Within N12, Cd₅Zn₃Cs₂P₂As₄ in Fmm2, no. 42 is found to have a calculated band gap E_g of 0.25 eV. The (110) surface of Cs2NaScH6 in Fm-3m (12.5 Å film) was studied in N12-SX, where its calculated band gap E_g equals 3.96 eV. CdSn7O8 in Amm2 was studied in rVV10, where its G_VRH equals 14.85 GPa, its Young's modulus E in the Hill approximation equals 39.28 GPa and its ν (Hill average) equals 0.323. A (110)-oriented surface of Hf-Ir-Al compound HfIr₅Al₄ in P4/mmm, no. 123 (slab thickness = 6.3 Å) was studied in DFT-r2SCAN, where its work function equals 4.85 eV. A (100)-oriented surface of NaPSe₃ in P1̄, no. 2 (slab thickness = 17.6 Å) was studied in DFT-HSE06, where its surface energy equals 0.09 J m⁻². Sr2PbO4-type SnCd₂O₄ was studied in DFT-r2SCAN, where its atomic volume equals 12.7 Å³ per atom. When it is measured, the volume is 12.51 Å³/atom (diffraction). Within DFT-r2SCAN, the Fe-Pd-Ni compound FePd₂Ni₅ in Pbam, no. 55 is found to have an a-axis length of 5.122 Å, a b-axis length of 10.27 Å and a c of 3.625 Å. Within DFT-r2SCAN, the (010) surface of SrZn2Sn2 in P21/m (6.8 Å film) is found to have a work function of 4.07 eV. Within DFT-HSE06, a (010)-oriented surface of UCdO₄ (uranium cadmium oxide) in Cmmm, no. 65 (slab thickness = 10.6 Å) is found to have a calculated min. direct gap of 3.809 eV. the Fe-Co-Ga compound Fe₄CoGa₂ in R3̄m, no. 166 was studied in DFT-PBEsol, where its atomic volume equals 11.4 Å³ per atom. HfV₂MoO₆ (hafnium vanadium molybdenum oxide) in R3, no. 146 was studied in PBEsol+DMFT, where its largest persistent d-electron local moment in the paramagnet equals 2.494 μB and its largest equal-time local magnetic moment of any d shell equals 2.709 μB. the Y-Ga compound YGa₄ in Imma, no. 74 was studied in DFT-r2SCAN, where its enthalpy of formation equals -0.44 eV atom⁻¹. A Ga-on-Nb substitution in Nb-Au compound NbAu₂ in P6/mmm, no. 191 (1 out of 9) was studied in DFT-r2SCAN, where its density of states within about 0.4 eV of the Fermi energy equals 0.450 states/eV per atom. Within PET-OMAD-S (machine-learned potential), ZnCaPH in R3̄m, no. 166 is found to have an elastic constant C44 of 46.52 GPa, a ν (Hill average) of 0.191, a longitudinal sound velocity v_l (polycrystalline) of 6.013 km/s, a v_t (polycrystal) of 3.717 km/s and a Debye temperature from elastic constants of 483.5 K. A Si-on-Ge substitution in kesterite-type ZnCu₂GeS₄ (1 out of 4) was studied in DFT-HSE06, where its calculated largest energy gap near the Fermi level equals 2.118 eV and its calculated energy gap between occupied and unoccupied states equals 2.118 eV. As measured, undoped ZnCu2GeS4 (I-4) has a band gap of 2.11 eV (10 K, optical transmission). Within DFT-HSE06, a (101̄0)-oriented surface of Ta-Nb compound Ta₄Nb₅ in P3̄m1, no. 164 (slab thickness = 16.1 Å) (remark: doubtful: it includes the strain energy of another functional's geometry) is found to have a surface energy of 2.68 J m⁻². Within r2SCANh, a Re-on-Hf substitution in tetragonal HfO₂ (1 out of 16) (remark: doubtful) is found to have a calculated largest energy gap near the Fermi level of 1.951 eV. Measurements on undoped HfO2 (phase not stated) find a band gap of 5.8 eV (approximate). The (110) surface of MnAl in Pm-3m (6.2 Å film) was studied in mBEEF, where its magnetic moment equals 1.81 μB/atom. the Pt-Ni-Cu-Al compound Pt₂NiCuAl₆ in P3m1, no. 156 was studied in DFT-PBEsol, where its density of states within about 0.4 eV of the Fermi energy equals 0.210 states/eV per atom. A (010)-oriented surface of HfZr₂MoC₄ (hafnium zirconium molybdenum carbide) in C2/m, no. 12 (slab thickness = 6.4 Å) was studied in DFT-PBEsol, where its mean NN distance equals 2.106 Å, its distance between the top and bottom atomic planes of the slab equals 4.758 Å and its smallest interatomic separation equals 2.010 Å. Within DFT (LDA), ordered AlAs₀.₈Sb₀.₂ in Cm, no. 8 is found to have a calculated largest energy gap near the Fermi level of 1.175 eV and a calculated energy gap between occupied and unoccupied states of 1.175 eV. Within SevenNet-l3i5 (machine-learned potential), neutral Li in an interstitial position in CsGeO₆I in P312, no. 149 (vs. pure elements, 27 atoms/cell) (remark: doubtful) is found to have an E_form of -2.88 eV. Within DFT-PBEsol, a slab cut parallel to the (001) plane of Sc₂Zr₂N₃ (scandium zirconium nitride) (film thickness ~11 Å, plane indexed on the ordered lattice) is found to have a calculated band gap E_g of 0.00 eV. Neutral H in an interstitial position in Ag-Al compound AgAl₇ in R3̄m, no. 166 (32-atom supercell, Ag-rich conditions) was studied in TPSS (remark: doubtful: it includes the strain energy of another functional's geometry), where its E_form equals 0.73 eV. Within DFT-HSE06, a Ge-on-P substitution (site 2 of 3) in GaAl₅P₆ (gallium aluminum phosphide) in P31m, no. 157 (1 out of 18) is found to have a calculated largest energy gap near the Fermi level of 2.040 eV and a calculated energy gap between occupied and unoccupied states of 0.000 eV. A neutral Ga-on-Zr antisite (next to 3 Bi, 2 Ga and 10 Zr) in Zr10Ga3Bi3 in P-62m (32-atom cell) was studied in DFT (LDA), where its density of states within about 0.4 eV of the Fermi energy equals 0.718 states/eV per atom. A neutral Na vacancy in NaBiF6 in R-3 (32-atom cell) was studied in DFT-PBEsol (remark: doubtful: it relaxed to a cell whose proportions differ from the given one's by over 8%), where its total magnetization of the cell equals 1 μB and its highest spin moment of any atom equals 0.101 μB. LaSe₂ (lanthanum selenide) in P2₁/c, no. 14 was studied in revTPSS (remark: doubtful: it includes the strain energy of another functional's geometry), where its enthalpy of formation equals -1.86 eV atom⁻¹. The neutral P vacancy in Co₂BaP₂O₈ in P3̄, no. 147 (39-atom simulation cell) was studied in DFT-r2SCAN, where its total magnetization of the cell equals 23 μB and its highest spin moment of any atom equals 2.863 μB. A (001)-oriented surface of Pt-Cu compound PtCu₂ in I4₁/amd, no. 141 (slab thickness = 5.6 Å) was studied in DFT-HSE06, where its work function equals 5.25 eV. Within r2SCAN+SOC, a (101̄0)-oriented surface of Mg-Y-Ir-Zn compound Mg₃Y₃IrZn₂ in P6̄2m, no. 189 (slab thickness = 12.3 Å) (remark: doubtful: it includes the strain energy of another functional's geometry) is found to have a surface energy of 1.14 J m⁻². Within DFT-r2SCAN, a (100)-oriented surface of NiNbGe₂ (nickel niobium germanide) in P4/nmm, no. 129 (slab thickness = 11.0 Å) (remark: doubtful) is found to have a work function of 4.53 eV.